Simulation summary

CaZn5 (space group P6/mmm)
functional: WC
atomic volume: 17 A^3/atom

tetragonal MnVAs (space group P4/nmm), +1.5% isotropic strain within the (100) plane
functional: PBEsol
remark: doubtful: the cells may differ in a second way, such as a distortion that only some of them made, so their differences needn't come from the stated change
atomic volume: 13 A^3/atom
lab value: unstrained MnVAs (P4/nmm): volume 14.97 Å³/atom (diffraction)